First-principles data

With EAM (force field), we obtain for CoPtPd2Ni4 [P4mm] a GH of 60.43 GPa, a Hill-averaged Young's modulus of 163.7 GPa, an elastic constant C11 of 239.9 GPa, an elastic constant C12 of 162.5 GPa, an elastic constant C13 of 166.6 GPa and an elastic constant C33 of 219.0 GPa.
Calculations on AgCrSeTe [R3m] (+3% biaxial strain in the (0001) plane, other dimensions held) with MS2 yield a largest atomic spin magnetic moment of 2.788 μ_B.
With MACE-MPA-0+D3(BJ) (machine-learned potential), we obtain for ZrNI (zirconium nitride iodide) [R-3m] ((0001) biaxial strain, ε∥ = -1.5%, ε⊥ = 0) an E_strain of 7.344 meV per atom and a mean in-plane stress σ∥ (positive = tensile) of -3.904 GPa.
With MACE-MPA-0 (machine-learned potential), we obtain for Zn7S6Se [Imm2] an E_f of -0.80 eV atom⁻¹.
Calculations on Ti2NbVO8 [Pmmm] ((001) biaxial strain, ε = -0.5%) with GGA-PBE yield a magnetization M of 0.14 μ_B/atom.
In experiments on unstrained SnHfS3 (Pnma), the volume is 23.42 Å³/atom (diffraction). With SevenNet-l3i5 (machine-learned potential), we obtain for SnHfS3 [Pnma] (-2% uniaxial deformation along [010]) a volume of 25.0 A^3/atom.
Calculations on a sheet of MoW3Se8 (+3% biaxial strain in its plane) with GFN1-xTB (tight binding) yield a computed band-gap energy of 1.41 eV.
With PET-OMat-S (machine-learned potential), we obtain for In3AlN3As [Pm] a volume of 18.1 A^3/atom.
Calculations on rock-salt lead sulfide ((001) biaxial strain, ε = -0.5%) with DFT-LDA yield a minimum optical phonon frequency ω_min at the Γ point (imaginary modes negative) of 57.84 1/cm.
Experiment gives TaN (hexagonal) a Young's modulus of 590 GPa. With revPBE, we obtain for δ-tantalum nitride [Fm-3m] a density of electronic states g(E) within roughly 0.2 eV on either side of the Fermi level of 0.387 states/eV per atom, a mean carrier speed at the Fermi energy of 9.904 10⁵ m/s, a GH of 103.7 GPa, a Hill-averaged Young's modulus of 280.9 GPa, an elastic constant C11 of 679.7 GPa and an elastic constant C12 of 141.5 GPa.
Calculations on SnSi3C2Ge2 [Cm] (-1% uniaxial deformation along [100]) with GGA-PBE yield an a-axis length of 11.89 Å, a unit-cell edge length b of 3.627 Å, a unit cell dimension c of 6.376 Å, a theoretical density of 4.548 g/cm^3, an average nearest-neighbour interatomic distance of 2.082 Å and a shortest Si–X distance (X in the first shell) of 1.880 Å.
With GGA-PBE, we obtain for rutile tin dioxide [P4_2/mnm] an energy difference ΔE with respect to the P6222 phase of -385.7 meV per atom.
With SCAN, we obtain for TaW2 [I4/mmm] a density of electronic states g(E) within roughly 0.2 eV on either side of the Fermi level of 0.359 states/eV per atom and a mean carrier speed at the Fermi energy of 8.213 10⁵ m/s.
With GGA-PBEsol, we obtain for alpha-Si3N4 [P31c] (+0.5% biaxial strain in the (11-20) plane) an E_strain of 0.751 meV per atom and a mean in-plane stress σ∥ (positive = tensile) of 2.271 GPa.
Experimentally, unstrained TaNO (P21/c) has a band gap of 2.5 eV (approximate value). With GGA-PBE, we obtain for beta-TaNO [P21/c] (+2% uniaxial strain along [100]) a computed band-gap energy of 2.01 eV.
In the lab, Pt (Fm-3m) shows a C44 of 76.5 GPa (fcc). Calculations on Pt [Fm-3m] with GGA-PBE yield an elastic constant C44 of 62.69 GPa.